First-principles data

intermetallic Au4InAg (R3) by DFT (PBEsol) => cell volume per atom 17.4 Å3/atom
BaCaAsI (Pmm2), using the BaCaPI cell parameters by HSE06 hybrid DFT => calculated band gap 1.27 eV
hafnium sulfide Hf2S (P63/mmc), under biaxial strain of +1.5% in the (11-20) plane by PET-MAD-S 1.6 (machine-learned potential) => cell volume per atom 19.8 Å3/atom
monoclinic ZrO2 by DFT-LDA (remark: doubtful: it includes the strain energy of another functional's geometry) => E − E_fluorite -30.52 meV per atom
tin germanide SnGe3 (P-3m1), under biaxial strain of +0.8% in the (0001) plane by GFN1-xTB (tight binding) (remark: without LO-TO splitting) => highest-frequency Γ mode without LO–TO splitting 237 1/cm
BePbSTe (R3m) by PET-OMAD-S (machine-learned potential) => formation energy -0.45 eV per atom
Nb2CAs MAX phase (P63/mmc), -0.75% biaxial strain in the (0001) plane by DFT-LDA => calculated band gap 0.00 eV [experiment: unstrained Nb2CAs (P63/mmc): band gap 0 eV (a metal, no gap)]
zinc-blende SiGe, under biaxial strain of -1.6% in the (110) plane by PBE0@PBE => calculated band gap 1.44 eV [experiment: Si0.5Ge0.5 (alloy, amorphous): optical gap 1.43 eV (film, hydrogenated a-Si,Ge:H, about 50 at.% Ge, magnetron sputtered, Tauc plot)]
tantalum tungsten molybdenum phosphide TaWMo2P4 (Amm2) by DFT (PBEsol) => cell volume per atom 14.5 Å3/atom
M'-YTaO4 (P2/c), -2.25% biaxial strain in the (001) plane by DFT (PBEsol) => maximum first-shell Ta–neighbour separation r_max 2.224 Å, (001) out-of-plane strain 1.583 %
Mg3Al2N4 (C2/c), -0.75% biaxial strain in the (010) plane by DFT (PBEsol) => cell volume per atom 10.7 Å3/atom
In3NPAs (P3m1) by PET-OMat-S (machine-learned potential) => elastic modulus C44 24.98 GPa
HfZrSiO6 (P3m1) by DFT (PBE) => formation energy -2.72 eV per atom
SnGe2O6 (C2), +1% biaxial strain in the (010) plane by PBE0@PBE => calculated minimum vertical band gap 5.171 eV
V3GeS4O (P-6m2) by DFT (PBE) => average DOS within approximately ±0.2 eV of the Fermi level 0.598 states/eV per atom, spin polarisation near the Fermi level 74.74 %, largest local magnetic moment (spin contribution) 1.967 Bohr magnetons
intermetallic Ag5NiSn2 (Pmmn), under biaxial strain of +0.8% in the (100) plane by PET-OMat-S (machine-learned potential) => E(ε) − E(0) 0.606 meV per atom, mean in-plane normal stress in the tension-positive convention 0.664 GPa
Al2SeS, free-standing 2D crystal, using the Ga2SeS cell parameters by DFT (PBE) => electron effective mass 0.50 m₀
potassium rubidium cadmium fluoride KRbCd2F6 (Fm-3m) by rSCAN => calculated minimum vertical band gap 3.785 eV
Sr3P2O8 (R-3m), using the Ba3P2O8 cell parameters by DFT (PBEsol) => ⟨dNN⟩ 1.778 Å, first-shell ⟨d⟩ at the Sr site 2.819 Å
indium gallium aluminum nitride In3GaAl2N6 (P3m1), -0.8% [11-20] uniaxial strain by RPBE => calculated band gap 0.49 eV
W2Ru2GeSi7 (Pm) by DFT (PBEsol) => density ρ 8.640 g cm⁻³, ⟨dNN⟩ 2.497 Å, cell length a 4.491 Å, b-axis length 4.525 Å, c 7.936 Å, conventional unit-cell parameter β 91.08 deg
anti-NiAs-type NbN by r2SCAN meta-GGA => average DOS within approximately ±0.2 eV of the Fermi level 0.185 states/eV per atom, average electron speed at the Fermi level 4.326 10⁵ m/s
platinum nickel titanium silicide PtNi3Ti2Si2 (Pm) by DFT (PBE) => cell volume per atom 13.2 Å3/atom
Li4Au2GePb (R3m) by r2SCAN meta-GGA (remark: doubtful: it includes the strain energy of another functional's geometry) => formation energy -0.46 eV per atom